crystal; space group; case; theory; result; experiment
As₈O₁₁; P1, no. 1; -; r²SCAN; volume 17.4 Å³ per atom; -
calcium erbium tin telluride CaEr₄Sn₄Te₁₁; P-1, no. 2; -; r²SCAN; mass density 6.30 g/cm3; -
Ge₂ON₂; Cmc2₁, no. 36; -; r²SCAN; "mass density 4.55 g/cm3; formation energy with respect to competing phases 4 meV per atom; cohesive energy of the solid 4.69 eV per atom"; -
yttrium oxybromide; P4/nmm, no. 129; -; HSE06; calculated band gap 5.64 eV; -
LuMnFe2Be2; Cmmm; -; GGA-PBE; volume 12.6 Å³ per atom; -
rubidium cadmium fluoride; Pm-3m, no. 221; -; r2SCAN, of the electrons alone, at long wavelengths; "refractive index anisotropy (Δn) 0.000; real part of the refractive index 1.520"; -
thorium nickel silicide ThNiSi; I4₁md, no. 109; -; r2SCAN+rVV10; volume 19.2 Å³ per atom; -
cesium hexafluorotantalate; R-3, no. 148; gap: G0W0; the Bethe-Salpeter equation (on r2SCAN's bands, from G0W0's gap); calculated lowest dipole-allowed excitonic transition energy (using the G_0W_0 gap) 7.80 eV; -
CoF2; P42/mnm; -; r2SCAN+U; "mass density 4.58 g/cm3; formation energy with respect to competing phases -367 meV per atom"; density 4.46 g/cm³ (298 K)
Sr-Ni-Sn compound SrNiSn₄; Cmcm, no. 63; -; r²SCAN; net magnetic moment μ 0.00 μB/atom; -
silver hydrosulfide; R3m, no. 160; -; r2SCAN+rVV10, averaged at 300 K; mean hole effective mass m_h* 0.64 mₑ; -
Li2Mg2AgGa5; P42/m; -; r²SCAN; net magnetic moment μ 0.00 μB/atom; -
NaGeNbO₅; Cc, no. 9; -; r2SCAN+rVV10; formation energy per atom -2.44 eV per atom; -
Sc3AlN; Pm-3m; -; phonons alone in r2SCAN, at 300 K; electron MFP at room temperature from r²SCAN 8.8 nm; -
gallium trichloride; C2/m, no. 12; -; rev-vdW-DF2; formation energy per atom -1.22 eV per atom; formation enthalpy -525 kJ/mol (298 K, thermochemical tables)
Sr₂GeP₄; I-42d, no. 122; -; r²SCAN; formation energy per atom -0.80 eV per atom; -
titanium hydride; P6₃mc, no. 186; -; r²SCAN; "mass density 3.76 g/cm3; cohesive energy of the solid 3.57 eV per atom; total density of states (TDOS) at E_F 0.256 per eV per atom"; "TiH2 (fcc, Fm-3m): density 3.75 g/cm³; TiH2 (phase not stated): cohesive energy 3.59 eV per atom"
lead chloride iodide; Pnma, no. 62; -; rev-vdW-DF2; volume 30.2 Å³ per atom; -
zirconium ruthenium lead selenide Zr₆RuPbSe; P-6, no. 174; -; anisotropic Eliashberg theory in r2SCAN; superconducting transition temperature from anisotropic Eliashberg theory with the r2SCAN functional 2.6 K; -
cesium borohydride; P4/nmm, no. 129; -; HSE06; calculated minimum direct band gap 7.40 eV; -
sodium metaborate; P2₁/c, no. 14; -; r²SCAN; volume 11.0 Å³ per atom; NaBO2 (R-3c): volume 11.08 Å³/atom (diffraction)
KBH4; P63mc; -; r²SCAN; "largest squared coupling factor of the longitudinal thickness mode 15.1 %; maximum longitudinal piezoelectric coefficient d_33 33.7 pC/N; piezoelectric coefficient e_33 along the direction of its maximum 0.34 C/m2; maximum effective transverse piezoelectric coefficient e31,f 0.31 C/m2; maximum longitudinal piezoelectric voltage coefficient 659.0 mV m/N; maximum piezoelectric energy-harvesting FOM (e31,f)²/(ε_0ε_r) 2.3 GPa"; -
lithium gold telluride LiAu₃Te₂; R-3m, no. 166; -; r2SCAN+rVV10; formation energy per atom -0.15 eV per atom; -
Bi₂CI₂; P-3m1, no. 164; -; r2SCAN+rVV10; volume 28.5 Å³ per atom; -
strontium selenite; Pnma, no. 62; -; r²SCAN; calculated band gap 4.70 eV; -
Mg-Au-Al compound MgAu₂Al₂; P-3m1, no. 164; -; r²SCAN; "mass density 8.64 g/cm3; total density of states (TDOS) at E_F 0.158 per eV per atom"; -
Na-Li-Au compound NaLiAu; Pnma, no. 62; wavelength: 633, thickness: 10; PBE, from the optical spectrum; Drude plasma energy ħω_p 3.73 eV; -
Cu-Zn-Al compound Cu₂ZnAl₂; P-3m1, no. 164; -; GGA-PBEsol; "mass density 5.74 g/cm3; total density of states (TDOS) at E_F 0.17 per eV per atom"; -
Li2ZnGeO4; Cmc21; -; r²SCAN; volume 10.7 Å³ per atom; -
Ca-Cu-Sn compound CaCuSn; P6₃/mmc, no. 194; -; r²SCAN; "mass density 5.46 g/cm3; formation energy with respect to competing phases 57 meV per atom; cohesive energy of the solid 3.52 eV per atom; total density of states (TDOS) at E_F 0.49 per eV per atom"; -
Dy3BiGe3S12; R3c; -; r²SCAN; "mass density 5.15 g/cm3; formation energy with respect to competing phases 29 meV per atom"; -
K2BaGe2Te2O12; P-3; -; HSE06+D3; net magnetic moment μ 0.00 μB/atom; -